Calculated properties

According to r²SCAN, Mg7Pt8Zn2Ge8 (R3m) has a theoretical density of 9.08 g cm⁻³, an energy above the convex hull of competing phases of 49 meV/atom, a cohesive energy of the solid of 4.21 eV per atom and an electronic density of states at the Fermi level N(EF) of 0.39 per eV per atom. According to r²SCAN, KAlMo2O8 (R-3) has a frequency of the highest optical mode at q = 0 neglecting LO–TO splitting of 960 cm⁻¹, a wavenumber of the most intense Raman band in the 120–400 cm⁻¹ region of 397 cm⁻¹, a Raman efficiency of the most intense line between 120 and 400 cm⁻¹ of 117.6 10⁻⁹ per cm and steradian, a combined scattering efficiency of all Raman peaks from 120 to 400 cm⁻¹ (longitudinal optical phonons omitted) of 305.7 10⁻⁹ per cm and steradian and an integrated intensity of the strongest Raman peak between 120 and 400 cm⁻¹ relative to the whole spectrum of 19 %. Experimentally, KAlMo2O8 (P-3m1) has a highest zone-centre phonon of 1003 cm⁻¹ (powder, 295 K, Raman spectroscopy). According to r²SCAN, BaSrSn6 intermetallic (P-6m2) has a magnetic moment per atom of 0.0 μ_B/atom. At the r²SCAN level, CaNb2WSe6 (calcium niobium tungsten selenide) (P-62m) shows a theoretical density of 6.27 g cm⁻³, an energy above the convex hull of competing phases of 7 meV/atom and a cohesive energy of the solid of 4.97 eV per atom.